| Formula | Symmetry | System | observed | Theory | Remark | Result |
|---|---|---|---|---|---|---|
| Ni2FeGaN | P4/mmm | - | - | r2SCAN | - | vt (polycrystal) 3.267 km s⁻¹; Debye temperature from elastic constants 494.1 K |
| Cs6TeSO8F2 | F-43m | (111) plane strained biaxially by +1.5% | - | r2SCAN | - | me* 0.89 m0 |
| GaN | P6_3/mmc | - | GaN (2H, P63mc): band gap 3.39 eV (direct) | HSE06@PBE | - | theoretical lowest direct bandgap 2.892 eV |
| InGa2Al2P5 | C222 | - | - | SevenNet-l3i5 (machine-learned potential) | - | compression modulus 71 GPa |
| CdHg3STe3 | Amm2 | - | - | PBEsol | - | Hill shear modulus 13.42 GPa; E_VRH 36.58 GPa; isotropic Poisson ratio (VRH) 0.363; isotropic aggregate VP 2.923 km s⁻¹; vt (polycrystal) 1.357 km s⁻¹; Debye temperature from elastic constants 143.1 K |
| TiWAl10 | P312 | - | - | PET-OMat-S (machine-learned potential) | - | ΔEf -0.18 eV atom⁻¹ |
| Li4OBr2 | I4/mmm | +2% biaxial strain in the (110) plane, other dimensions held | - | revTPSS | - | me* 0.42 m0 |
| CoNi4Al5 | P3m1 | - | - | MN15-L | - | net spin moment 0.25 μB/atom |
| Sc3AsSeS | Imm2 | - | - | SevenNet-0 (machine-learned potential) | - | volume per atom 19.8 Å3/atom |
| Ga5Al3Se7S | P3m1 | - | - | HSE06+D3(BJ) | - | theoretical lowest direct bandgap 1.788 eV |
| CrFeIr2 | Pmmm | - | - | MACE-MPA-0 (machine-learned potential) | - | ΔEf -0.15 eV atom⁻¹ |
| BaAu2Al2 | P4/nmm | at a pressure of 1 GPa | - | PBEsol | - | volume per atom 22.0 Å3/atom |
| L10 CoPt | - | (001) plane strained biaxially by +1.5% | - | PBEsol | - | average in-plane stress (tensile positive) 5.266 GPa |
| double perovskite LiLa2RuO6 | - | - | - | r2SCAN | - | minimum first-shell distance around Ru 1.952 Å; longest Ru bond length in the first coordination shell 1.960 Å |
| NbPt3S8 | P-3m1 | +3.6% biaxial strain in the (0001) plane | - | r2SCAN+D3(BJ) | - | density of states within about 0.4 eV of the Fermi energy 0.234 states/eV per atom; ΔE vs. the undeformed cell 30.98 meV per atom; average in-plane stress (tensile positive) 7.169 GPa |
| ordered Si0.5Sn0.5 | I-4 | (001) plane strained biaxially by -1.6% | - | HSE06 | - | a 9.296 Å; c 6.062 Å; ρ_calc 4.653 g/cm³; mean nearest-neighbor separation 2.495 Å; minimum first-shell distance around Sn 2.583 Å; longest Sn bond length in the first coordination shell 2.769 Å |
| Mo2S3 | P2_1/m | +1.5% [010] uniaxial strain, lateral dimensions fixed | - | PBEsol | - | density of states within about 0.2 eV of the Fermi energy 0.436 states/eV per atom; ΔE vs. the undeformed cell 2.609 meV per atom; uniaxial stress σ (positive in tension) 3.686 GPa |
| InAl4PSb4 | I-4 | - | - | PBEsol | - | ΔEf -0.17 eV atom⁻¹ |
| Mg3Pd3P4 | P-43m | cell parameters taken from Mg3Cu3P4 | - | r2SCAN | doubtful | density of states within about 0.2 eV of the Fermi energy 0.431 states/eV per atom |
| Sc4GaN5 | I-4m2 | on the lattice of In4GaN5 | - | r2SCAN | - | theoretical VBM–CBM gap 2.59 eV |
| Ta2ZnC | R-3m | - | - | TM | - | density of states within about 0.2 eV of the Fermi energy 0.293 states/eV per atom; average Fermi velocity 3.680 10⁵ m/s |
| fluorite-type AmO2 | - | - | volume 12.95 Å³/atom (diffraction) | r2SCAN-L | - | volume per atom 13.0 Å3/atom |
| Co5Pd | P-3m1 | - | - | LDA (VWN) | - | net spin moment 1.41 μB/atom |
| Hf4B3C | Pm-3m | - | - | PET-OMAD-S (machine-learned potential) | - | Hill shear modulus 113.0 GPa; E_VRH 282.5 GPa; elastic tensor component C11 421.7 GPa; elastic tensor component C12 71.92 GPa; elastic tensor component C44 83.70 GPa; isotropic Poisson ratio (VRH) 0.250 |